According to SevenNet-0 (machine-learned potential), hexagonal cobalt(II) selenide (P6_3/mmc) has a volume of 14.5 Å³/atom. As measured, it has a volume of 15.12 Å³/atom (diffraction).

At the EAM (force field) level, monoclinic Ti1 W1 (P2_1/m) shows a volume of 16.9 Å³/atom.

At the PET-OMAD-S (machine-learned potential) level, trigonal C1 Ge4 Si3 (P3m1) shows a volume of 18.8 Å³/atom.

At the PBE level, bct indium shows a volume of 27.7 Å³/atom. In experiments on it, the volume is 25.49 Å³/atom (diffraction).

At the PBEsol level, orthorhombic Cr1 Fe1 Rh2 (Pmmm) (remark: doubtful) shows a volume of 12.5 Å³/atom.

According to MACE-MPA-0 (machine-learned potential), tetragonal Ce1 Hf1 O4 (P4/mmm) has a volume of 12.2 Å³/atom.

At the r2SCAN level, orthorhombic Co1 Cu1 Ni1 Pd1 (Pmm2) shows a volume of 12.1 Å³/atom.

According to PBE, GaSc2InN4 (P1) has a volume of 14.2 Å³/atom.

According to PET-MAD-S 1.6 (machine-learned potential), monoclinic C1 Ge1 Si2 (Pm) has a volume of 15.2 Å³/atom.

According to LDA, MoWO6 (P4mm) has a volume of 13.6 Å³/atom.

At the PBEsol level, cubic tin disulfide (Fd-3m) shows a volume of 23.2 Å³/atom.

According to PBE, Li2BiNbO6 (R3) has a volume of 11.6 Å³/atom.

At the LDA level, GeBrI (P3m1) shows a volume of 30.3 Å³/atom.

According to r2SCAN+D3(BJ)-ATM, cubic O8 Si1 Sn1 Zn4 (F-43m) has a volume of 10.6 Å³/atom.

At the PET-OMat-S (machine-learned potential) level, rhombohedral Cd2 Mn3 Te5 (R3m) (remark: not the ground state) shows a volume of 33.8 Å³/atom.

According to revTPSS, monoclinic Pb6 S1 Se3 Te2 (Cm) has a volume of 30.7 Å³/atom.